Within r2SCAN, B2AsSb in R3m is found to have an a-axis length of 3.558 Å, a cell parameter along the c axis of 17.46 Å, a calculated density of 5.681 g/cm^3, a mean nearest-neighbour distance of 2.121 Å, a distance from arsenic to the closest atom in its first coordination shell of 2.059 Å and a distance from arsenic to the furthest atom in its first coordination sphere of 2.158 Å.
Within r2SCAN, B2NP in P3m1 ((11-20) biaxial strain, ε = -1.5%) is found to have an a-axis length of 2.862 Å, a cell parameter along the c axis of 4.784 Å, a calculated density of 3.228 g/cm^3, a mean nearest-neighbour distance of 1.672 Å, a distance from phosphorus to the closest atom in its first coordination shell of 1.827 Å and a distance from phosphorus to the furthest atom in its first coordination sphere of 1.941 Å.
Within r2SCAN, the indium gallium aluminum antimonide InGa2AlSb4 in Amm2 is found to have an a-axis length of 4.420 Å, a cell parameter along the b axis of 8.835 Å, a cell parameter along the c axis of 12.51 Å, a calculated density of 5.222 g/cm^3, a mean nearest-neighbour distance of 2.682 Å and a distance from aluminum to the closest atom in its first coordination shell of 2.684 Å.
PbFCl-type YSF was studied in r2SCAN, where its a-axis length equals 3.777 Å, its cell parameter along the c axis equals 6.820 Å, its calculated density equals 4.777 g/cm^3 and its mean nearest-neighbour distance equals 2.564 Å. Experimentally, it has a = 3.77, c = 6.8 Å (α (PbFCl type), X-ray powder diffraction) and a density of 4.79 g/cm³ (tetragonal PbFCl type, X-ray density).
LaMo2Si2C in P4/mmm (+2.4% strain applied along the [110] axis) was studied in r2SCAN, where its a-axis length equals 4.267 Å, its cell parameter along the c axis equals 5.460 Å, its calculated density equals 6.667 g/cm^3, its mean nearest-neighbour distance equals 2.346 Å, its distance from lanthanum to the closest atom in its first coordination shell equals 2.730 Å and its distance from lanthanum to the furthest atom in its first coordination sphere equals 2.730 Å.
In3GaSe3S in Cm was studied in r2SCAN+D3(BJ), where its a-axis length equals 16.73 Å, its cell parameter along the b axis equals 3.911 Å, its cell parameter along the c axis equals 6.788 Å, its calculated density equals 5.152 g/cm^3, its mean nearest-neighbour distance equals 2.528 Å and its angle β between the conventional lattice vectors a and c equals 97.32 degrees.
the platinum lead fluoride PtPbF6 in R-3 was studied in r2SCAN (remark: doubtful: two programs disagree under PBEsol), where its a-axis length equals 5.324 Å.
Within rVV10, TiZrSSe3 in P1 is found to have an a-axis length of 3.675 Å, a cell parameter along the b axis of 6.378 Å, a cell parameter along the c axis of 7.077 Å, a calculated density of 4.779 g/cm^3, a mean nearest-neighbour distance of 2.526 Å and an average distance between Ti and its 6 nearest neighbours of 2.590 Å.
Within r2SCAN, intermetallic Sr4ZnIn in P4/mmm is found to have an a-axis length of 4.011 Å, a cell parameter along the c axis of 14.57 Å, a calculated density of 3.761 g/cm^3 and a mean nearest-neighbour distance of 3.433 Å.
Within r2SCAN, coesite (SiO2) in C2/c (+2.4% biaxial strain in the (100) plane) is found to have an a-axis length of 7.127 Å, a cell parameter along the b axis of 12.69 Å, a cell parameter along the c axis of 7.306 Å, a calculated density of 2.802 g/cm^3, a mean nearest-neighbour distance of 1.619 Å and a distance from silicon to the closest atom in its first coordination shell of 1.615 Å. When SiO2 (coesite (monoclinic), C2/c) is measured, a = 7.136, b = 12.369, c = 7.174 Å (single crystal, single-crystal X-ray diffraction, on the paper's own axes). When unstrained SiO2 (α tridymite, C2/c) is measured, the density is 2270 kg/m³.
the barium aluminum gallium selenide BaAlGaSe4 in Ama2 (+3% strain applied along the [001] axis) was studied in r2SCAN, where its a-axis length equals 11.41 Å, its cell parameter along the b axis equals 11.35 Å, its cell parameter along the c axis equals 6.439 Å, its calculated density equals 4.381 g/cm^3, its mean nearest-neighbour distance equals 2.552 Å and its distance from gallium to the closest atom in its first coordination shell equals 2.417 Å.
Within PBEsol, Sr2TiGeO6 in Fm-3m is found to have an a-axis length of 7.688 Å, a calculated density of 5.726 g/cm^3 and a mean nearest-neighbour distance of 2.066 Å.
Within HSE06, Cs2ThCl4IBr in Cm is found to have an a-axis length of 14.35 Å, a cell parameter along the b axis of 7.831 Å, a cell parameter along the c axis of 6.414 Å, a calculated density of 3.904 g/cm^3, a mean nearest-neighbour distance of 2.974 Å and an angle β between the conventional lattice vectors a and c of 92.06 degrees.
Within r2SCAN+D3(BJ), SiP in P-3m1 is found to have an a-axis length of 3.520 Å, a cell parameter along the c axis of 7.611 Å, a calculated density of 2.402 g/cm^3, a mean nearest-neighbour distance of 2.256 Å, a distance from phosphorus to the closest atom in its first coordination shell of 2.256 Å and a distance from phosphorus to the furthest atom in its first coordination sphere of 2.256 Å. In experiments on SiP (Cmc21), the density is 2.4 g/cm³ (powder).
NiAs-type SnCu ((0001) biaxial strain, ε = +1%) was studied in r2SCAN, where its a-axis length equals 4.180 Å, its cell parameter along the c axis equals 4.981 Å, its calculated density equals 8.032 g/cm^3, its mean nearest-neighbour distance equals 2.603 Å, its distance from tin to the closest atom in its first coordination shell equals 2.716 Å and its distance from tin to the furthest atom in its first coordination sphere equals 2.716 Å. In the lab, unstrained SnCu (NiAs type, P63/mmc) shows a = 4.198, c = 5.096 Å.
Within r2SCAN, CsRb2YI6 in R3 is found to have an a-axis length of 9.026 Å, a cell parameter along the c axis of 23.10 Å, a calculated density of 3.527 g/cm^3 and a mean nearest-neighbour distance of 3.244 Å.
Within r2SCAN+D3(BJ), Hf4TiS6Se4 in P3m1 (+1% strain applied along the [1-100] axis) is found to have an a-axis length of 3.667 Å, a cell parameter along the c axis of 29.82 Å, a calculated density of 6.110 g/cm^3, a mean nearest-neighbour distance of 2.551 Å, a distance from selenium to the closest atom in its first coordination shell of 2.591 Å and a distance from selenium to the furthest atom in its first coordination sphere of 2.666 Å.
Cd2Hg2SSe3 in P3m1 was studied in r2SCAN, where its a-axis length equals 4.313 Å, its cell parameter along the c axis equals 14.06 Å, its calculated density equals 6.559 g/cm^3 and its mean nearest-neighbour distance equals 2.622 Å.
chalcopyrite LiInTe2 ((110) biaxial strain, ε = +0.8%) was studied in r2SCAN, where its a-axis length equals 6.497 Å, its cell parameter along the c axis equals 12.78 Å, its calculated density equals 4.643 g/cm^3, its mean nearest-neighbour distance equals 2.785 Å, its distance from indium to the closest atom in its first coordination shell equals 2.812 Å and its distance from indium to the furthest atom in its first coordination sphere equals 2.816 Å. As measured, unstrained LiInTe2 (chalcopyrite, I-42d) has a = 6.418, c = 12.498 Å. As measured, unstrained LiInTe2 (tetragonal, I-42d) has a density of 4.87 g/cm³.
Sn2GePb5 in Cmm2 ((001) biaxial strain, ε = +1%) was studied in r2SCAN, where its a-axis length equals 9.509 Å, its cell parameter along the b axis equals 9.600 Å, its cell parameter along the c axis equals 6.652 Å, its calculated density equals 7.361 g/cm^3, its mean nearest-neighbour distance equals 2.826 Å and its distance from germanium to the closest atom in its first coordination shell equals 2.732 Å.
Within r2SCAN, intermetallic NbVAl in Imma is found to have an a-axis length of 4.910 Å, a cell parameter along the b axis of 5.154 Å, a cell parameter along the c axis of 7.381 Å, a calculated density of 6.075 g/cm^3, a mean nearest-neighbour distance of 2.649 Å and an average distance between V and its 6 nearest neighbours of 2.527 Å.
Within HSE06, CdHgS2 in R3m (at 1.5 GPa) is found to have an a-axis length of 4.144 Å, a cell parameter along the c axis of 40.54 Å, a calculated density of 6.232 g/cm^3, a mean nearest-neighbour distance of 2.535 Å, a distance from cadmium to the closest atom in its first coordination shell of 2.530 Å and a distance from cadmium to the furthest atom in its first coordination sphere of 2.533 Å.
GeO in Imm2 (at 1 GPa) was studied in r2SCAN+rVV10, where its a-axis length equals 2.950 Å, its cell parameter along the b axis equals 12.44 Å, its cell parameter along the c axis equals 3.987 Å, its calculated density equals 4.024 g/cm^3, its mean nearest-neighbour distance equals 1.933 Å and its distance from oxygen to the closest atom in its first coordination shell equals 1.933 Å.
the beryllium cadmium zinc sulfide BeCd2ZnS4 in R3m was studied in r2SCAN, where its a-axis length equals 3.868 Å, its cell parameter along the c axis equals 38.94 Å, its calculated density equals 4.219 g/cm^3, its mean nearest-neighbour distance equals 2.325 Å, its distance from beryllium to the closest atom in its first coordination shell equals 2.063 Å and its distance from beryllium to the furthest atom in its first coordination sphere equals 2.315 Å.
Within r2SCAN, ZnCdSeTe in R3m is found to have an a-axis length of 4.305 Å, a cell parameter along the c axis of 21.49 Å, a calculated density of 5.553 g/cm^3, a mean nearest-neighbour distance of 2.606 Å and an average distance between Zn and its 4 nearest neighbours of 2.591 Å.
Within r2SCAN, the platinum palladium silicide Pt5PdSi3 in Amm2 is found to have an a-axis length of 3.588 Å, a cell parameter along the b axis of 11.34 Å, a cell parameter along the c axis of 6.398 Å, a calculated density of 14.88 g/cm^3 and a mean nearest-neighbour distance of 2.418 Å.
Within r2SCAN, the gallium aluminum antimonide GaAlSb2 in P-4m2 is found to have an a-axis length of 4.360 Å, a cell parameter along the c axis of 6.148 Å, a calculated density of 4.834 g/cm^3, a mean nearest-neighbour distance of 2.665 Å and a min. NN distance for Ga of 2.663 Å.
intermetallic Nb4Al3 in P6/mmm was studied in r2SCAN, where its a-axis length equals 5.181 Å, its cell parameter along the c axis equals 5.047 Å, its calculated density equals 6.405 g/cm^3 and its mean nearest-neighbour distance equals 2.630 Å.
Within r2SCAN, intermetallic InCu in P6_3/mmc is found to have an a-axis length of 4.193 Å, a cell parameter along the c axis of 4.889 Å, a calculated density of 7.957 g/cm^3 and a mean nearest-neighbour distance of 2.578 Å.
Within rVV10, TlGaSSe in P6_3mc ((0001) biaxial strain, ε = +2.4%) is found to have an a-axis length of 4.017 Å, a cell parameter along the c axis of 15.96 Å, a calculated density of 5.737 g/cm^3, a mean nearest-neighbour distance of 2.600 Å, a distance from thallium to the closest atom in its first coordination shell of 2.694 Å and a distance from thallium to the furthest atom in its first coordination sphere of 2.738 Å.
Pt2Mo-type VNi2 in Immm (+0.8% biaxial strain in the (010) plane) was studied in r2SCAN, where its a-axis length equals 2.523 Å, its cell parameter along the b axis equals 3.492 Å, its cell parameter along the c axis equals 7.597 Å, its calculated density equals 8.352 g/cm^3, its mean nearest-neighbour distance equals 2.495 Å and its distance from nickel to the closest atom in its first coordination shell equals 2.491 Å. Experiment gives VNi2 (Immm) a = 2.559, b = 3.549, c = 7.641 Å (diffraction, on the paper's own axes).
WN2 in P6422 was studied in r2SCAN, where its a-axis length equals 5.808 Å, its cell parameter along the c axis equals 6.393 Å, its calculated density equals 5.652 g/cm^3, its mean nearest-neighbour distance equals 1.843 Å and its average distance between W and its 4 nearest neighbours equals 1.843 Å. As measured, WN2 (hexagonal) has a density of 7700 kg/m³.